| crystal | symmetry | case | theory | remark | result | lab value |
|---|---|---|---|---|---|---|
| GaAl4BAs6 | Cm | - | DFT-r2SCAN | without LO-TO splitting | highest-frequency Γ mode without LO–TO splitting 582 1/cm | - |
| TaRuAs | F-43m | - | DFT (LDA) | - | elastic stiffness constant C44 85.53 GPa; νH 0.351; polycrystalline P-wave velocity 5.202 km/s; transverse wave speed cT in a polycrystalline solid 2.491 km/s; ΘD (elastic) 325.0 K | - |
| ordered In0.25Ga0.75N | Pmm2 | - | WC | - | calculated direct gap Eg,dir 0.815 eV | In0.25Ga0.75N (alloy, wurtzite, P63mc): band gap 2.71 eV (film, spectroscopic ellipsometry) |
| K2H2Te | C2/c | - | DFT-r2SCAN | - | formation energy -0.74 eV per atom | - |
| ZrHf2CN2 | Imm2 | - | SOGGA | - | calculated bandgap 0.00 eV | - |
| V2S3Te | P3m1 | - | rVV10 | - | elastic stiffness constant C13 17.36 GPa; elastic stiffness constant C33 50.55 GPa; elastic stiffness constant C44 7.27 GPa; largest on-site spin moment 1.078 μB; νH 0.298 | - |
| CrSi2 | P6422 | - | DFT-PBEsol | without LO-TO splitting | highest-frequency Γ mode without LO–TO splitting 483 1/cm | highest zone-centre phonon 456 cm⁻¹ (single crystal, 295 K, circularly polarised Raman) |
| BaAg2SiTeS2Se | Cm | - | DFT-PBEsol | - | electron effective mass 0.17 m0 | - |
| Cd2Zn2SeTe3 | P3m1 | - | vdW-DF3-opt1 | - | V/N 29.5 Å³/atom | - |
| Cu3VS3Se | R3m | - | DFT-PBEsol | - | formation energy -0.60 eV per atom | - |
| TiNb2C2 | Immm | - | DFT-PBEsol | - | resistivity ρ at 300 K 21.5 μΩ-cm | - |
| ordered CdS0.75Te0.25 | P3m1 | - | DFT-r2SCAN | - | formation energy -0.72 eV per atom | - |
| RuPd5 | P-62m | under uniaxial strain of -1.5% in the [11-20] direction | MACE-MPA-0 (machine-learned potential) | - | lowest q = 0 optical phonon frequency ν_opt (minus sign if imaginary) 72.81 1/cm | - |
| CoPdNi4 | P3m1 | +2.4% strain along [11-20], no Poisson relaxation | DFT-r2SCAN | - | mean distance to the closest neighbouring atom 2.466 Å; shortest center-to-vertex distance in the Pd coordination polyhedron 2.556 Å; maximum first-shell bond length around palladium 2.673 Å | - |
| SrIn2P2 | R-3m | - | PET-OMat-S+D3(BJ) (machine-learned potential) | - | V/N 25.9 Å³/atom | SrIn2P2 (P63/mmc): volume 25.86 Å³/atom (90 K, diffraction) |
| trigonal LiNbO3 | - | - | GW (G0W0 from PBEsol) | - | calculated direct gap Eg,dir 5.312 eV | smallest direct gap 4.3 eV (single crystal, 298 K, direct transition) |